Simulation summary

According to DFT-PBEsol, InGaAl6As6BiSb (Cm) has a computed E$_{g}$ of 0.0 eV.
According to DFT-PBEsol, the (001) surface plane of Nb$_{6}$Ta$_{2}$Ti (C2/m) (5.0 Å film) has a computed E$_{g}$ of 0.0 eV.
According to DFT-HSE06, the (10$\bar{1}$0) surface plane of NiPtY (P$\bar{6}$2m) (17.6 Å film) has a computed E$_{g}$ of 0.0 eV.
According to DFT-HSE06, the (010) surface plane of Rb$_{2}$HOBr (P2$_{1}$/m) (6.6 Å film) has a computed E$_{g}$ of 4.2 eV.
According to HSE12s, the (10$\bar{1}$1) surface plane of Pd$_{4}$W (R$\bar{3}$m) (7.1 Å film) has a computed E$_{g}$ of 0.0 eV.
At the MS1 level, Pt$_{2}$SnSTe$_{3}$Se$_{2}$ (Cm) shows a computed E$_{g}$ of 0.0 eV.
According to DFT-HSE06, Ga$_{4}$InP$_{5}$ (R3m) has a computed E$_{g}$ of 2.0 eV.
According to DFT-HSE06, the (001) surface plane of ZnGeO$_{3}$ (Pnma) (7.5 Å film) has a computed E$_{g}$ of 3.2 eV.
At the DFT-r2SCAN level, the (001) surface plane of CuIr (P4/nmm) (14.0 Å film) shows a computed E$_{g}$ of 0.0 eV.
At the DFT-r2SCAN level, the (010) surface plane of Pd$_{2}$AsTe (P2$_{1}$/c) (9.7 Å film) shows a computed E$_{g}$ of 0.0 eV.
According to DFT-HSE06, the (001) surface plane of YCa$_{8}$ (I4/mmm) (5.4 Å film) has a computed E$_{g}$ of 0.0 eV.
According to DFT-PBEsol, Co$_{8}$Mn$_{4}$VTa$_{3}$ (Pm$\bar{3}$m) has a computed E$_{g}$ of 0.0 eV.
According to DFT-HSE06, a (001)-oriented slab of GaRuO$_{4}$ (about 8 Å thick ({101} on the underlying tetragonal axes), with S for the outermost O) has a computed E$_{g}$ of 0.0 eV.
According to BLYP, W2CoPt (I4/mmm) has a computed E$_{g}$ of 0.0 eV.
According to WC, the (100) surface plane of AlAg$_{2}$ (P4/nmm) (4.3 Å film) has a computed E$_{g}$ of 0.0 eV.
According to AM05, the (010) surface plane of BiScS$_{2}$ (C2/c) (3.6 Å film) has a computed E$_{g}$ of 0.0 eV.
At the DFT-r2SCAN level, a (110)-oriented slab of Ga$_{2}$Pd$_{2}$PtRh (about 7 Å thick (on the ordered crystal's own axes), with Al for the outermost Ga) shows a computed E$_{g}$ of 0.0 eV.
According to LAK, the (110) surface plane of Au$_{2}$BaSi (I4$_{1}$/amd) (9.4 Å film) has a computed E$_{g}$ of 0.0 eV.
According to DFT-r2SCAN, GaCrAg$_{2}$F$_{8}$ (Cmmm) has a computed E$_{g}$ of 2.4 eV.
At the HISS level, Sn$_{2}$CaS$_{5}$ (Pmmn) shows a computed E$_{g}$ of 2.7 eV.
At the HSEsol level, M-TaYO$_{4}$ (C2/c) shows a computed E$_{g}$ of 5.7 eV. Experimentally, it has an optical gap of 5.0 eV (single crystal, absorption edge from Tauc plots of polarized transmittance).
At the DFT-HSE06 level, AlZr$_{2}$ (Cmcm) shows a computed E$_{g}$ of 0.0 eV. When AlZr2 (phase not stated) is measured, the band gap is 0 eV (metallic, no gap).
At the DFT (LDA) level, the (11$\bar{2}$0) surface plane of Pt$_{2}$Fe (P6$_{3}$/mmc) (8.6 Å film) shows a computed E$_{g}$ of 0.0 eV.
At the DFT-HSE06 level, Ba4Bi2S (I4/mmm) shows a computed E$_{g}$ of 1.0 eV.